DFT results

Task: estimate the PET-MAD-S 1.6 (machine-learned potential) result for NiAs-type PdTe.
Answer: volume 22 Å³/atom
When it is measured, the volume is 21.17 Å³/atom (diffraction).

Q: What does PBEsol give for MoAu3 (P63/mmc, no. 194)?
A: The volume is 17 Å³/atom.

Task: estimate the vdW-DF-cx result for NbRu2Ti (Fm-3m, no. 225).
Answer: volume 15 Å³/atom

Q: What does MACE-MPA-0 (machine-learned potential) give for Mg2CdZnO4 (R3m, no. 160) (+2% uniaxial strain parallel to [0001])?
A: The volume is 11 Å³/atom.

Q: What does PBEsol give for In3WTe2 (I4/mmm)?
A: The volume is 27 Å³/atom.

Task: estimate the HSE06+D3(BJ) result for CH2N4 (P1, no. 1) (under 6 GPa).
Answer: volume 8 Å³/atom

Task: estimate the PET-OMat-S (machine-learned potential) result for Li2Be2PAs (P-6m2, no. 187).
Answer: volume 15 Å³/atom

Task: estimate the rev-vdW-DF2 result for PtSSe (C2/m, no. 12) (biaxially strained by +1.2% in the (100) plane).
Answer: volume 22 Å³/atom

Q: What does r2SCAN+rVV10 give for TaAsO5 (P4/nmm, no. 129) (-3.6% uniaxial strain parallel to [110])?
A: The volume is 12 Å³/atom.

Task: estimate the PBEsol result for HfMoGe (Pnma, no. 62) (biaxially strained by -1% in the (010) plane).
Answer: volume 17 Å³/atom

Task: estimate the PET-OMAD-S (machine-learned potential) result for CsICl2 (P63/mmc, no. 194).
Answer: volume 51 Å³/atom
In the lab, CsICl2 (R-3m) shows a volume of 35.27 Å³/atom (diffraction).

Q: What does MS-PBEl give for Ni2Ge (P63/mmc, no. 194)?
A: The volume is 11 Å³/atom.

Task: estimate the optB88-vdW result for WRh2Cu (Pmmm, no. 47).
Answer: volume 14 Å³/atom

Q: What does r2SCAN+D3(BJ) give for LuHAt2 (P63/mmc, no. 194) (under 1 GPa)?
A: The volume is 26 Å³/atom.

Task: estimate the GAM result for CdO (P63/m, no. 176).
Answer: volume 21 Å³/atom
When CdO (Fm-3m) is measured, the volume is 12.94 Å³/atom (diffraction).

Task: estimate the PBEsol result for SrBeSbH (P3m1, no. 156) (+1.5% uniaxial strain parallel to [0001]).
Answer: volume 19 Å³/atom

Q: What does PET-MAD-S 1.6 (machine-learned potential) give for NaInSiF6 (P312, no. 149)?
A: The volume is 16 Å³/atom.

Q: What does HSE06 give for AgAs3O6 (P2/m, no. 10)?
A: The volume is 13 Å³/atom.

Q: What does PBEsol give for Mg4SnSiO8 (I-4, no. 82)?
A: The volume is 13 Å³/atom.

Q: What does PBEsol give for NaScBi2O6 (R3, no. 146) (biaxially strained by +1.5% in the (0001) plane)?
A: The volume is 14 Å³/atom.

Q: What does r2SCAN+D3(BJ) give for P8Se3S (P1, no. 1)?
A: The volume is 23 Å³/atom.

Task: estimate the SCAN+rVV10 result for GaAl3P2Sb2 (P-4m2, no. 115).
Answer: volume 24 Å³/atom

Task: estimate the r²SCAN result for BaSr3Ag4In4 (Pm).
Answer: volume 28 Å³/atom

Task: estimate the HSE06 result for Ta2Al3Pb (Fmmm).
Answer: volume 22 Å³/atom

Q: What does PBEsol give for Ti3Ir (Immm, no. 71)?
A: The volume is 15 Å³/atom.
When Ti3Ir (Pm-3n) is measured, the volume is 15.71 Å³/atom (diffraction).

Task: estimate the MS-B86bl result for Pb3SeO4I2 (Amm2).
Answer: volume 23 Å³/atom

Q: What does rVV10 give for TaSnS3Se (P3m1, no. 156)?
A: The volume is 22 Å³/atom.

Task: estimate the PBEsol result for Pb2InNbO6 (Fm-3m, no. 225).
Answer: volume 14 Å³/atom

Task: estimate the PET-OMat-S (machine-learned potential) result for BeHg3S4 (P-43m, no. 215).
Answer: volume 23 Å³/atom

Task: estimate the r²SCAN result for VHfCN (P4/nmm, no. 129).
Answer: volume 11 Å³/atom

Task: estimate the PBEsol result for Al2NP (R3m, no. 160).
Answer: volume 15 Å³/atom

Q: What does r2SCAN+D3(BJ) give for HfZrSnS6 (R3, no. 146) (under 1 GPa)?
A: The volume is 22 Å³/atom.